We ran SCAN+rVV10 on Bi1 Cu2 F8 in C2/m, #12 and found that its calculated energy gap is 0.0 eV.
When C6 Hf5 Sc1 (010) in C2/m, #12 (14.7-Å-thick slab) is calculated with HSE12s, the calculated energy gap is 0.0 eV.
We ran HSE06 on a 2D form of Pt1 S2 in Pbca, #61 (4-layer-thick film) and found that its calculated energy gap is 2.2 eV. Experiment gives Pt1 S2 (P-3m1) an optical gap of 1.6 eV (nanostructure, 1 layer).
We ran PBEsol on Ba1 Cd1 Pb1 Sr1 Te4 in P1̄, #2 and found that its calculated energy gap is 0.3 eV.